First-principles data

When 2H-WSe2 is calculated with r²SCAN+rVV10 (remark: without LO-TO splitting), the highest zone-center phonon frequency is 310 cm⁻¹. Experimentally, it has a highest zone-centre phonon of 310 cm⁻¹ (resonant Raman scattering).
We ran r²SCAN on Pr3NbO4Cl6 (P63/m) (remark: has imaginary modes; without LO-TO splitting) and found that its highest zone-center phonon frequency is 798 cm⁻¹.
We ran r²SCAN+rVV10 on ilmenite-type TlSbO3 (R-3) (remark: without LO-TO splitting) and found that its highest zone-center phonon frequency is 658 cm⁻¹.
We ran r²SCAN+U on Ba6 Ni5 O15 (R32) (remark: without LO-TO splitting) and found that its highest zone-center phonon frequency is 653 cm⁻¹.
We ran r²SCAN+rVV10 on Cu1 In3 P2 Te2 (P-4m2) (remark: without LO-TO splitting) and found that its highest zone-center phonon frequency is 314 cm⁻¹.
We ran r²SCAN on Ag2 F8 Pd1 (C2/m) (remark: has imaginary modes; without LO-TO splitting) and found that its highest zone-center phonon frequency is 566 cm⁻¹.
We ran r²SCAN on NbVO5 (P4/nmm) (remark: has imaginary modes; without LO-TO splitting) and found that its highest zone-center phonon frequency is 992 cm⁻¹.
When ZnTa2O6 (Imm2) is calculated with r²SCAN (remark: without LO-TO splitting), the highest zone-center phonon frequency is 935 cm⁻¹.
We ran r²SCAN+rVV10 on AgTeS2 (Pmn21) (remark: has imaginary modes; without LO-TO splitting) and found that its highest zone-center phonon frequency is 386 cm⁻¹.
When Ba1 Cd2 P2 (P-3m1) is calculated with r²SCAN+rVV10 (remark: without LO-TO splitting), the highest zone-center phonon frequency is 263 cm⁻¹. In the lab, Ba1 Cd2 P2 (P-3m1) shows a highest zone-centre phonon of 262 cm⁻¹ (powder, Raman).
We ran r²SCAN on B3 H4 Na3 O8 (Cc) (remark: without LO-TO splitting) and found that its highest zone-center phonon frequency is 3444 cm⁻¹.
We ran r²SCAN on Be1 Cd1 P4 Sn2 (I-4) (remark: without LO-TO splitting) and found that its highest zone-center phonon frequency is 517 cm⁻¹.
We ran r²SCAN+rVV10 on Se2 Te1 (R-3m) (remark: without LO-TO splitting) and found that its highest zone-center phonon frequency is 226 cm⁻¹.
We ran r²SCAN on pyrochlore Y2Hf2O7 (remark: without LO-TO splitting) and found that its highest zone-center phonon frequency is 800 cm⁻¹.
When Ba4 Ir1 O6 (R-3c) is calculated with r²SCAN (remark: without LO-TO splitting), the highest zone-center phonon frequency is 539 cm⁻¹.
When Ba1 F7 Fe1 Mn1 (C2/c) is calculated with r²SCAN+U (remark: without LO-TO splitting), the highest zone-center phonon frequency is 544 cm⁻¹.
We ran r²SCAN+rVV10 on Cd1 Cs1 Nd1 Te3 (Cmcm) (remark: without LO-TO splitting) and found that its highest zone-center phonon frequency is 164 cm⁻¹.
When C2 K2 Mg1 O6 (R-3m) is calculated with r²SCAN (remark: without LO-TO splitting), the highest zone-center phonon frequency is 1444 cm⁻¹.
We ran r²SCAN on Ge2 Ir2 La1 (P4/nmm) (remark: without LO-TO splitting) and found that its highest zone-center phonon frequency is 262 cm⁻¹.
We ran r²SCAN on As1 La1 O3 (P21/m) (remark: without LO-TO splitting) and found that its highest zone-center phonon frequency is 741 cm⁻¹.
We ran r²SCAN+U on MgCrSF5 (P-1) (remark: without LO-TO splitting) and found that its highest zone-center phonon frequency is 713 cm⁻¹.
When Ag1 O4 W1 (P2/c) is calculated with r²SCAN (remark: has imaginary modes; without LO-TO splitting), the highest zone-center phonon frequency is 854 cm⁻¹.
When LiZnSb (F-43m) is calculated with r²SCAN (remark: without LO-TO splitting), the highest zone-center phonon frequency is 291 cm⁻¹.
When Be1 Sb2 Si1 (I-42d) is calculated with r²SCAN+rVV10 (remark: without LO-TO splitting), the highest zone-center phonon frequency is 508 cm⁻¹.
We ran r²SCAN+rVV10 on Hg1 K4 P2 (R-3m) (remark: without LO-TO splitting) and found that its highest zone-center phonon frequency is 335 cm⁻¹. Experiment gives Hg1 K4 P2 (R-3m) a highest zone-centre phonon of 341 cm⁻¹ (powder, far-infrared absorption).
We ran r²SCAN+rVV10 on Cl4 S1 Tl6 (P4/mnc) (remark: without LO-TO splitting) and found that its highest zone-center phonon frequency is 202 cm⁻¹.
We ran r²SCAN+rVV10 on Al3 Ba3 P5 (R-3c) (remark: without LO-TO splitting) and found that its highest zone-center phonon frequency is 465 cm⁻¹.
We ran r²SCAN on Mo1 O6 Y2 (I41/acd) (remark: without LO-TO splitting) and found that its highest zone-center phonon frequency is 916 cm⁻¹.
We ran r²SCAN+rVV10 on Mn3 P1 Se8 (R-3m) (remark: without LO-TO splitting) and found that its highest zone-center phonon frequency is 337 cm⁻¹.
When SrAg2SnSe3S (P1) is calculated with r²SCAN+rVV10 (remark: without LO-TO splitting), the highest zone-center phonon frequency is 340 cm⁻¹.
We ran r²SCAN on Se1 Ti1 (Pnma) (remark: without LO-TO splitting) and found that its highest zone-center phonon frequency is 292 cm⁻¹.
When Mn1 Se4 Ta2 (C2/m) is calculated with r²SCAN (remark: without LO-TO splitting), the highest zone-center phonon frequency is 268 cm⁻¹.